Simulation summary

Formula; Space group; Case; Method; Remark; Result; experiment
ordered Ge0.125Si0.875; Pm, monoclinic; -; Tersoff (force field); without LO-TO splitting; ω_max(Γ) 530 cm-1; -
Cs2MoCdF6; Fm-3m, cubic; -; HSE06; -; maximum site-projected spin moment 1.181 μB; -
Li2PbAl; P4/mmm, tetragonal; -; PET-OMAD-S (machine-learned potential); -; "elastic stiffness constant C44 31.13 GPa; Poisson's ratio from the Hill-averaged bulk and shear moduli 0.278; longitudinal acoustic velocity (polycrystalline average) 3.270 km/s; transverse wave speed cT in a polycrystalline solid 1.815 km/s; θD from the mean sound velocity 227.9 K"; -
CdGaAlSe4; I-4, tetragonal; using the ZnGaAlSe4 cell parameters; LDA; -; computed direct gap Eg,dir 1.693 eV; -
Li6NBr3; I4/m; -4.5% uniaxial strain along [100], other dimensions held; PBE; -; "mean distance to the closest neighbouring atom 2.130 Å; minimum first-shell coordination distance d_min of Li 1.899 Å; maximum distance from Li to its first-shell neighbors 1.916 Å"; -
Li2F; P-3m1, trigonal; using the Ag2F cell parameters; LDA; -; near-Fermi-level density of states (DOS, window half-width ≈ 0.2 eV) 0.137 states/eV per atom; -
EuCo9P4; I4/mcm; -; PBE+U; -; E_f -0.40 eV/atom; -
ScHf5; P-62m, hexagonal; at 3 GPa; LDA; -; near-Fermi-level density of states (DOS, window half-width ≈ 0.2 eV) 0.652 states/eV per atom; -
LiTa3O8; Pmmn, orthorhombic; -; SevenNet-l3i5 (machine-learned potential); -; E_f -2.73 eV/atom; -
MnTa2O7; Cm; -; PBE+U; -; "lattice parameter a 20.21 Å; b-axis length 3.871 Å; unit cell dimension c 11.89 Å; cell angle beta (conventional cell) 120.4 deg"; -
BaCuRuAs2; I-4m2, tetragonal; -; SevenNet-l3i5 (machine-learned potential); -; volume per atom 21.1 Å^3/atom; -
CuGaCr4S8; F-43m, cubic; under uniaxial strain of +1% in the [111] direction; PBE; doubtful; "near-Fermi-level density of states (DOS, window half-width ≈ 0.4 eV) 0.110 states/eV per atom; spin polarization near EF 41.55 %; σ (uniaxial, tension positive) 1.298 GPa"; -
ZnSnO2; P4/nmm, tetragonal; -; LDA; -; volume per atom 14.0 Å^3/atom; -
ordered TiSi0.75Ge0.25; P2/m, monoclinic; under uniaxial strain of +1.5% in the [100] direction; PET-MAD-S 1.6 (machine-learned potential); -; "strain energy per atom 0.706 meV per atom; σ (uniaxial, tension positive) 1.019 GPa"; -
D03 Fe3Ge; -; -; MS2; -; "near-Fermi-level density of states (DOS, window half-width ≈ 0.2 eV) 0.842 states/eV per atom; mean Fermi velocity ⟨vF⟩ 3.329 10⁵ m/s; spin polarization near EF -34.49 %; maximum site-projected spin moment 2.448 μB"; Fe3Ge (Pm-3m): ordered moment = 2.2 μB (for Fe, magnetization and Mossbauer spectroscopy)
GaS; R3m; +3.6% uniaxial strain along [0001]; PBE+D3(BJ); -; strain averaged over the two transverse directions -0.195 %; -